Computed values

Q: What does PBEsol give for GeZrO3 [Amm2]?
A: The mh* (harmonic average over directions) is 0.774 mₑ.

Q: What does SevenNet-0 (machine-learned potential) give for Pt10Zn3Sn3 [Amm2] (+1.2% (100) biaxial strain)?
A: The average volume per atom is 16.6 Å³/atom.

Task: estimate the PBE result for Ag2O3 [Fdd2] (+1.6% uniaxial strain along [001]).
Answer: average volume per atom 13.3 Å³/atom
In the lab, unstrained Ag2O3 (Fdd2) shows a volume of 12.36 Å³/atom (diffraction).

Q: What does revTPSS give for YSb2 [P6/mmm]?
A: The average volume per atom is 26.3 Å³/atom.

Q: What does LDA give for AgLiS [Cmcm] (-2% biaxial strain in the (010) plane)?
A: The calculated minimum direct band gap is 1.568 eV.

Q: What does PBE give for Nb3AsP2 [Cm] (+1.5% (001) biaxial strain)?
A: The lattice parameter a is 12.20 Å, the unit-cell edge length b is 3.450 Å, the cell length c is 10.01 Å, the theoretical density is 6.836 g/cm^3, the average nearest-neighbor distance ⟨dNN⟩ is 2.561 Å and the shortest P–neighbor distance in the first coordination shell is 2.524 Å.

Q: What does LDA give for Ni4GeSi3 [R3]?
A: The average volume per atom is 11.3 Å³/atom.

Q: What does r2SCAN give for TaWN2 [Cm]?
A: The density of states within about 0.4 eV of the Fermi energy is 0.380 states/eV per atom.